Pb$_2$Mg$_2$SSe$_3$ (space group P4mm), +1.5% biaxial strain parallel to (110); DFT-LDA; hole effective mass (harmonic mean over directions): 0.298 m_0; total energy per atom referenced to zero strain: 4.787 meV/atom; mean in-plane stress σ$_∥$ (positive = tensile): 2.123 GPa
CO$_2$ (space group P6$_2$22); r2SCAN meta-GGA; conduction-band effective mass: 1.23 m_0
NaBa$_4$Ta$_3$O$_{12}$ (space group Im-3m); r2SCAN meta-GGA; calculated direct band gap: 3.586 eV
FeCo$_4$Zn$_2$Sn (space group P4/mmm); DFT (PBEsol) (remark: without LO-TO splitting); top zone-centre optical mode: 292 1/cm
In$_6$Ag$_2$Ga (space group P-3m1); PET-MAD-S 1.6 (machine-learned potential); min. optical phonon freq. at Γ (imag. as negative): 28.27 1/cm
PbTe2 (space group I4/mcm); r2SCAN meta-GGA; density of states N(E) averaged over approximately E$_F$ ± 0.2 eV: 0.058 states/eV per atom; modulus of rigidity (Hill average): 15.80 GPa; Young's modulus (Voigt–Reuss–Hill average): 41.99 GPa; C11: 58.40 GPa; C12: 49.02 GPa; C13: 26.21 GPa
A-type Lu$_2$O$_3$; MACE-MPA-0 (machine-learned potential); V/N: 12.7 Å3/atom [expt.: Lu2O3 (I213): volume 14.02 Å³/atom (diffraction)]
SrTa$_2$O$_6$ (space group C2/m); BEEF-vdW; conduction-band effective mass: 1.22 m_0
CoInSn (space group F-43m); RPA@r²SCAN; formation energy: 0.00 eV per atom
In$_{2}$MgSeSTe$_{2}$ (space group Cm); HSE06 hybrid DFT; D$_{calc}$: 4.631 g/cm^3; average nearest-neighbour interatomic distance: 2.587 Å
Y$_2$ZrC$_3$ (space group P-3m1); optB86b-vdW (remark: doubtful: it includes the strain energy of another functional's geometry); formation energy: -0.41 eV per atom
InS (space group I4/mmm); PET-OMat-S (machine-learned potential); V/N: 22.9 Å3/atom [expt.: InS (Pnnm): volume 23.29 Å³/atom (diffraction)]